First-principles data

DFT-PBE run on tetragonal Mo2ZrSi2 (space group I4/mmm) (remark: doubtful: it includes the strain energy of another functional's geometry) finished: heat of formation = -0.36 eV per atom
DFT-PBEsol run on RuZr2NbN4 (space group Cmmm) finished: heat of formation = -1.09 eV per atom
DFT-PBEsol run on tetragonal CaMgH4 (space group P4/mmm) finished: heat of formation = -0.34 eV per atom
DFT-PBEsol run on LaYTi2O6 (space group Pm) (remark: doubtful: it includes the strain energy of another functional's geometry) finished: heat of formation = -3.28 eV per atom
MACE-MPA-0 (machine-learned potential) run on orthorhombic Ba3Ti2ZrO9 (space group Cmmm) finished: heat of formation = -3.26 eV per atom
DFT (LDA) run on PbHgSeTe (space group R3m) finished: heat of formation = -0.31 eV per atom
DFT-PBE run on SrGeSe3 (space group R32) finished: heat of formation = -0.67 eV per atom
SevenNet-0 (machine-learned potential) run on orthorhombic MnIrCoNi5 (space group Pmmm) finished: heat of formation = 0.00 eV per atom
rVV10 run on InSbSeTe2 (space group R3m) finished: heat of formation = -0.24 eV per atom
DFT-PBE run on trigonal Ta3Mo3Al2C4 (space group P3m1) (remark: doubtful: it includes the strain energy of another functional's geometry) finished: heat of formation = -0.42 eV per atom
DFT-PBEsol run on tetragonal Hf2SnO6 (space group I4/mmm) finished: heat of formation = -2.91 eV per atom
DFT-r2SCAN run on orthorhombic LuYAl2O6 (space group Imm2) finished: heat of formation = -3.59 eV per atom
vdW-DF-cx run on trigonal BiSbSe2 (space group P3m1) (remark: doubtful: it includes the strain energy of another functional's geometry) finished: heat of formation = -0.32 eV per atom
DFT-r2SCAN run on tetragonal LiFeHfO4 (space group I-4m2) (remark: doubtful: it includes the strain energy of another functional's geometry) finished: heat of formation = -2.73 eV per atom
MACE-MPA-0 (machine-learned potential) run on orthorhombic La2YTaO7 (space group Cmmm) finished: heat of formation = -3.49 eV per atom
DFT (LDA) run on hexagonal Ta5As6 (space group P63/mcm) (remark: doubtful: it includes the strain energy of another functional's geometry) finished: heat of formation = -0.23 eV per atom
DFT-PBE run on orthorhombic ScInN2 (space group Pmmn) finished: heat of formation = -0.77 eV per atom
DFT-PBE run on orthorhombic TaNbN2 (space group Pmm2) finished: heat of formation = -1.15 eV per atom
DFT-r2SCAN run on trigonal Hf4TiS2Se8 (space group P3m1) (remark: doubtful: it includes the strain energy of another functional's geometry) finished: heat of formation = -1.55 eV per atom
DFT (LDA) run on orthorhombic TaW2Nb (space group Pmmm) finished: heat of formation = -0.07 eV per atom
DFT-PBE run on beta-Si3N4 (space group P63/m) finished: heat of formation = -1.10 eV per atom [measured: formation enthalpy = -1.226 eV/atom (powder, 298.15 K, fluorine combustion calorimetry)]
DFT-PBE run on ScAlBN3 (space group P-3m1) finished: heat of formation = -0.63 eV per atom
MACE-MPA-0 (machine-learned potential) run on hexagonal PbVS3 (space group P63/mmc) finished: heat of formation = -0.58 eV per atom
DFT-PBE run on tetragonal TiCo2Ga (space group P4/mmm) (remark: doubtful: it includes the strain energy of another functional's geometry) finished: heat of formation = -0.40 eV per atom [measured: TiCo2Ga (Fm-3m): formation enthalpy = -216.8 kJ/mol (powder, 298 K, high-temperature direct synthesis calorimetry)]
MS2 run on orthorhombic In7AlAs8 (space group Pmm2) (remark: doubtful: it includes the strain energy of another functional's geometry) finished: heat of formation = -0.26 eV per atom
LAK run on HfPbGeSiO8 (space group P-1) (remark: doubtful: it includes the strain energy of another functional's geometry) finished: heat of formation = -2.27 eV per atom
PET-OMat-S (machine-learned potential) run on CrB-type ZrAl finished: heat of formation = -0.47 eV per atom [measured: formation enthalpy = -106 kJ/mol, or -0.5493 eV/atom (Knudsen effusion)]
PET-OMat-S (machine-learned potential) run on tetragonal Ag2Sb (space group P4/nmm) finished: heat of formation = 0.02 eV per atom
MACE-MPA-0 (machine-learned potential) run on monoclinic boron phosphate (space group C2) finished: heat of formation = -2.24 eV per atom
DFT-PBE run on trigonal ZrMoN2 (space group P-3m1) (remark: doubtful: it includes the strain energy of another functional's geometry) finished: heat of formation = -0.89 eV per atom
DFT-PBE run on trigonal HfV2TaN4 (space group P3m1) finished: heat of formation = -1.08 eV per atom
DFT-PBEsol run on rhombohedral TaTiSi2 (space group R-3m) finished: heat of formation = -0.31 eV per atom